First-principles data

Crystal, Symmetry, Functional, Result, experiment
strontium hydroxide, "Pnma, #62", vdW-DF-cx, lattice constant a 9.801 Å; lattice constant b 3.892 Å; lattice constant c 5.994 Å, -
zinc bromide, "I41/acd, #142", r²SCANh, volume 31 Å³/atom, volume = 29.42 Å³/atom (diffraction)
sigma-Ta2Al, P42/mnm, SCAN, formation energy -0.3 eV/atom, "formation enthalpy = -34.2 kJ/mol (298 K, Knudsen effusion mass spectrometry)"
post-perovskite CaPtO3, -, B3LYP, lattice constant a 3.158 Å; lattice constant b 10.067 Å; lattice constant c 7.392 Å, "a = 3.126, b = 9.92, c = 7.351 Å (on the paper's own axes)"
Mg2Si, Fm-3m, r²SCAN0, theoretical band gap 1.3 eV, "band gap = 0.77 eV (antifluorite, 0 K)"
olivine lithium manganese phosphate, -, PBE0, theoretical band gap 6.1 eV, -
Sc3CrO6, "R-3, #148", PBE, spin moment of Cr 2.38 μB, -
MgTa2O6, P42/mnm, revPBE, lattice constant a 4.804 Å; lattice constant c 9.293 Å, "a = 4.719, c = 9.2 Å (trirutile)"